A (010) slab of MoWSi4 [Cmmm] (d_slab = 7.9 Å) was studied in PBEsol, where its electronic DOS in a window of about ±0.2 eV centered on the Fermi energy equals 0.492 states/eV per atom.
A sheet of TiCrBr3Cl3 was studied in PBEsol, where its average nearest-neighbour interatomic distance equals 2.384 Å, its vertical distance between the top and bottom atoms equals 3.014 Å, its a equals 6.179 Å, its unit-cell parameter b equals 6.188 Å, its mean Cl–neighbor distance (2 nearest neighbors) equals 2.364 Å and its mean Br–neighbor distance (2 nearest neighbors) equals 2.530 Å.
Substitutional molybdenum in bcc Nb (substituted fraction x = 1/32) was studied in LDA, where its electronic DOS in a window of about ±0.4 eV centered on the Fermi energy equals 1.351 states/eV per atom.
The (11-20) surface of BaSi2 [P6/mmm] (8.2 Å film) was studied in r2SCAN, where its work function equals 3.1 eV.
Within PBEsol, a (11-20) slab of Ga5As4Sb [R3m] (d_slab = 6.2 Å) is found to have an electron affinity χ of 4.6 eV.
A (0001)-oriented film of Ag (roughly 12 angstroms thick) was studied in PBEsol, where its a equals 2.869 Å, its average nearest-neighbour interatomic distance equals 2.857 Å and its vertical distance between the top and bottom atoms equals 9.315 Å.
A (11-20) slab of Cd2AsI [R3m] (d_slab = 4.5 Å) was studied in PBE, where its valence band maximum below the vacuum level equals 5.4 eV.
Within PBEsol, a neutral As vacancy (site 1 of 3) in Al5P2As3 [Cm] (30-atom cell) is found to have a total spin moment ms of the cell of 0.977 Bohr magnetons and a largest on-site spin moment of 0.043 Bohr magnetons.
Within r2SCAN, a neutral cadmium-on-zinc antisite defect in ZnCd2S3 [Imm2] (supercell size: 30 atoms) is found to have a computed widest band gap in the vicinity of the Fermi level of 1.762 eV and a computed HOMO-LUMO gap of 1.762 eV.
Neutral interstitial boron in filled skutterudite Fe4LaSb12 (34-atom host supercell, chemical potentials taken from the elemental phases) was studied in PET-OMat-S (machine-learned potential), where its formation energy E_f equals 1.8 eV.
Within HSE06@PBE, SnO [Pbcm] is found to have a computed bandgap of 2.4 eV. Experimentally, SnO (P4/nmm) has a band gap of 0.7 eV.
Within EAM (force field), hcp Ni [P6_3/mmc] is found to have a mean atomic volume of 11 Å^3/atom. Experimentally, Ni (Fm-3m) has a volume of 10.94 Å³/atom (diffraction).